Computed values

We ran r2SCAN on hexagonal ScTcGe (P-62m) and found that its formation energy is -0.66 eV per atom.

We ran r²SCAN+U+rVV10 on orthorhombic Ca2PN3 (Cmce) and found that its formation energy is -1.40 eV per atom.

We ran r2SCAN on orthorhombic CaHf3O (Cmcm) and found that its formation energy is -0.83 eV per atom.

We ran r2SCAN on BaZn(CO3)F2 (P63/m) and found that its formation energy is -2.57 eV per atom.

When orthorhombic CuGeAsSe (Pca21) is calculated with HSE06, the formation energy is -0.22 eV per atom.

When monoclinic HgZn2S3 (Cc) is calculated with r2SCAN, the formation energy is -0.71 eV per atom.

As measured, La5Sb3 (P63/mcm) has a formation enthalpy of -853.7 kJ/mol (300 K, direct-reaction isoperibol calorimetry). When La5Sb3 (P63/mcm) is calculated with r2SCAN, the formation energy is -1.18 eV per atom.

We ran r²SCAN+rVV10 on tetragonal Tl4PbSe3 (I4/mcm) and found that its formation energy is -0.48 eV per atom.

When MnCo2Al4 (I4/mmm) is calculated with r2SCAN, the formation energy is -0.41 eV per atom.

We ran r2SCAN on SrSn(PO4)2 (C2/c) and found that its formation energy is -2.58 eV per atom.

In the lab, RuSi (phase not stated) shows a formation enthalpy of -84.5 kJ/mol (298 K). We ran r2SCAN on FeSi-type RuSi (P213) and found that its formation energy is -0.66 eV per atom.

When triclinic LaZr9O20 (P1) is calculated with r2SCAN, the formation energy is -3.61 eV per atom.

We ran r2SCAN on tetragonal YTi2Fe9 (P4/mbm) and found that its formation energy is -0.12 eV per atom.

We ran r2SCAN on tetragonal Zn2TlSb2 (I4cm) and found that its formation energy is -0.04 eV per atom.

We ran r2SCAN on Er3Co2Ge4 (C2/m) and found that its formation energy is -0.73 eV per atom.

We ran r2SCAN on tetragonal MnFe2Ga3 (P4/mmm) and found that its formation energy is -0.13 eV per atom.

We ran r²SCAN+rVV10 on BaSe2S (P21) and found that its formation energy is -1.29 eV per atom.

When trigonal Sc4SbTe3 (P-3m1) is calculated with r²SCAN+rVV10, the formation energy is -1.32 eV per atom.

We ran r2SCAN on cubic Fe13Ir3 (Pm-3m) and found that its formation energy is -0.13 eV per atom.

When orthorhombic Au2SnO3 (P212121) is calculated with HSE06, the formation energy is -0.41 eV per atom.

We ran r2SCAN on tetragonal BeHgGe2P4 (I-4) and found that its formation energy is -0.14 eV per atom.

We ran HSE06 on monoclinic SrLaMgTaO6 (Pc) and found that its formation energy is -3.22 eV per atom.

When monoclinic Hf3C2O (C2/m) is calculated with r2SCAN, the formation energy is -1.68 eV per atom.

We ran r²SCANh on rhombohedral LuCuO2 (R-3m) and found that its formation energy is -2.61 eV per atom.